Simulation summary

double perovskite barium holmium niobate was studied in r2SCAN0, where its energy of formation equals -3.45 eV/atom.
The (301) surface plane of intermetallic Nb₅Ga₃ in I4/mcm, No. 140 was studied in r2SCAN, where its work function equals 4.13 eV.
The (110) surface plane of cesium palladium arsenide Cs₂PdAs₂ in Cmcm, No. 63 was studied in r2SCAN+rVV10, where its surface energy equals 0.30 J/m2.
Within HSE06, CdCrIO6 in P312 (remark: without scattering by spins) is found to have a lattice thermal conductivity along a at 300 K by the Boltzmann equation in HSE06 of 10.99 W/(m K), a lattice thermal conductivity along b at 300 K by the Boltzmann equation in HSE06 of 10.99 W/(m K), a lattice thermal conductivity along c at 300 K by the Boltzmann equation in HSE06 of 4.99 W/(m K), a mean lattice thermal conductivity with one isotope of each element at 300 K by the Boltzmann equation in HSE06 of 9.14 W/(m K) and a lattice thermal conductivity in its best direction at 300 K by the Boltzmann equation in HSE06 of 10.99 W/(m K).
Within r2SCAN, the scandium tin oxide Sc₂Sn₂O₇ in C2/m, No. 12 is found to have a volume of 14.4 Å³/atom.
MgCdZn2Se4 in I-42m was studied in r2SCAN, where its Fröhlich coupling α of the electrons equals 0.50, its binding of the electrons' large polaron equals 15.1 meV, its mass of the electrons' large polaron equals 0.160 mₑ, its Fröhlich coupling α of the holes equals 1.11, its binding of the holes' large polaron equals 33.9 meV and its mean energy of the longitudinal polar phonons equals 30 meV.
Within rev-vdW-DF2, the holmium platinum arsenide HoPtAs in P6₃/mmc, No. 194 is found to have a density of 12.21 g/cm³, an energy above competing phases of 7 meV/atom and a states at Fermi level of 0.21 per eV per atom.
intermetallic Ca₃Mg₂Zn₉ in Immm, No. 71 was studied in r2SCAN, where its density equals 4.68 g/cm³, its energy above competing phases equals 6 meV/atom, its cohesive energy equals 1.90 eV/atom and its states at Fermi level equals 0.35 per eV per atom.
Zn4TeS3 in Pmn21 was studied in r2SCAN+rVV10, where its calculated least direct gap equals 2.30 eV.
SrFeSbO5 in Pbam was studied in r2SCAN, where its volume equals 13.2 Å³/atom.
the copper beryllium gallium selenide CuBeGaSe₃ in I-42d, No. 122 was studied in r2SCAN, where its density equals 5.19 g/cm³, its energy above competing phases equals 25 meV/atom and its cohesive energy equals 3.69 eV/atom.
Er3Ni2Ga4 in P-6 was studied in r2SCAN, where its volume equals 17.9 Å³/atom.
Within r2SCAN, the (113) surface plane of rubidium lanthanum selenide RbLaSe₄ in P4/nbm, No. 125 is found to have a surface energy of 0.38 J/m2.
HfH₂S in P-3m1, No. 164 was studied in r2SCAN+rVV10, where its shear modulus equals 33 GPa and its Young's modulus equals 83 GPa.
Zr₂Si (dizirconium silicide) in I4/mcm, No. 140 was studied in r2SCAN, where its phonon-limited resistivity at 300 K along the best direction equals 12.04 μΩ cm.
Within r2SCAN+rVV10, β-NaFeO2-type lithium indium disulfide is found to have a volume of 22.5 Å³/atom. When it is measured, the volume is 22.43 Å³/atom (diffraction).
Within r2SCAN+D4, SiSe (silicon monoselenide) in Pnma, No. 62 is found to have a density of 4.05 g/cm³ and an energy above competing phases of 398 meV/atom.
Mg2Ge2As3P in C2 was studied in AMSET without the carriers' screening of phonons (r2SCAN's bands fitted to HSE06's, with spin-orbit coupling), where its share of polar phonons in the pure crystal's scattering of holes at 600 K equals 91 %, its ratio of the best axis's peak power factor with holes at 600 K by AMSET to the worst axis's at that doping equals 1.2, its peak power factor with holes at 600 K by AMSET along the best axis equals 22.5 μW/(cm K²), its conductivity with 10¹⁹ holes per cm³ at 600 K by AMSET equals 68 S/cm and its mobility with 10¹⁹ holes per cm³ at 600 K by AMSET equals 43 cm²/(V s).
the strontium palladium zinc phosphide Sr₄Pd₅ZnP₆ in Immm, No. 71 was studied in r2SCAN, where its net moment equals 0.00 μB/atom.
the sodium cadmium tin sulfide Na₂CdSnS₄ in I-4, No. 82 was studied in perturbation theory for the dielectric response (r2SCAN), where its electronic permittivity behind the polarons equals 4.25.
Within revTPSS, CrV2S4 in C2/m is found to have a density of 4.46 g/cm³ and a states at Fermi level of 0.38 per eV per atom.
Within Boltzmann equation in r2SCAN+rVV10, the magnesium beryllium telluride MgBe₂Te₃ in Cc, No. 9 is found to have a share of the lattice thermal conductivity that is tunnelling between modes at 300 K by the Boltzmann equation in r2SCAN of 0.72 %, a ratio of the best direction's lattice thermal conductivity to the worst's at 300 K by the Boltzmann equation in r2SCAN of 1.09, a lattice thermal conductivity in its worst direction at 300 K by the Boltzmann equation in r2SCAN of 14.66 W/(m K), a mean width of the phonons, as a share of their frequency, at 300 K by the Boltzmann equation in r2SCAN of 0.53 % and a mean lattice thermal conductivity in r2SCAN with dispersion forces at 300 K of 15.5 W/(m K).
Within r2SCAN, intermetallic Co₅Os₃ in Cmmm, No. 65 is found to have a shear modulus of 136 GPa and a Young's modulus of 348 GPa.
The (001) surface plane of aluminum boride Al₂₃B₅₀ in P-1, No. 2 was studied in r2SCAN, where its surface energy equals 2.10 J/m2.